Simulation summary

Cu2CdGeS3Te (Cm, no. 8)
functional: DFT-HSE06
remark: doubtful: it includes the strain energy of another functional's geometry
heat of formation: -0.43 eV atom⁻¹

MgHgZn2Se4 (R3m, no. 160)
functional: DFT-PBEsol
remark: doubtful
lattice contribution to the c-axis thermal conductivity at 300 K: 0.471 W m-1 K-1

AgSn2 (R-3m, no. 166)
functional: MACE-MPA-0 (machine-learned potential)
remark: doubtful: it relaxed to a cell whose proportions differ from the given one's by over 8%
minimum optical phonon frequency ω_min at the Γ point (imaginary modes negative): 77.33 cm⁻¹

TiCo4Al3 (I4/mmm)
functional: SOGGA
total magnetic moment per atom: 0.11 μB per atom

Sc2InN3 (I4/mmm, no. 139)
functional: DFT-r2SCAN
mean atomic volume: 11.9 Å^3/atom

Pt8Cu (I4/mmm, no. 139)
functional: vdW-DF3-opt1
calculated Eg: 0.00 eV

ordered Mg0.5Zn0.5O (I41/amd, no. 141)
functional: DSH
calculated minimum direct band gap: 5.822 eV
measured: Mg0.5Zn0.5O (alloy, P63mc): band gap = 4.5 eV (film)

Mg2LaZn2 (I4/mmm, no. 139), -1% (110) biaxial strain
functional: SevenNet-l3i5 (machine-learned potential)
E_strain: 1.119 meV/atom
half-trace of the in-plane stress tensor (compression negative): -0.789 GPa

Y2Zn6In (P-3m1)
functional: DFT-r2SCAN
mean atomic volume: 18.6 Å^3/atom

calcium metatantalate (P-31m, no. 162)
functional: DFT-PBEsol
bulk elastic modulus: 112 GPa

Ce3Ni2O6 (I4/mmm, no. 139)
functional: PBEsol+SOC
total magnetic moment per atom: 0.13 μB per atom

AgZnPO4 (I-4), -1.6% biaxial strain in the (001) plane
functional: DFT-r2SCAN
calculated Eg: 2.42 eV

Ca6InGaO2 (Fm-3m, no. 225), under 4 GPa pressure
functional: DFT-HSE06
minimum optical phonon frequency ω_min at the Γ point (imaginary modes negative): 53.82 cm⁻¹

YGaAl2N4 (Pmm2, no. 25), +2.4% uniaxial strain parallel to [010]
functional: MACE-MPA-0+D3(BJ) (machine-learned potential)
E_strain: 2.586 meV/atom
uniaxial stress (tension positive): 2.591 GPa

InGa2AlP4 (P3m1, no. 156), with the lattice vectors of InGa2AlAs4
functional: evGW0@r2SCAN
calculated Eg: 1.70 eV

AlGaV2O8 (Cm, no. 8)
functional: r2SCAN+rVV10
remark: doubtful
conduction-band effective mass: 2.20 m₀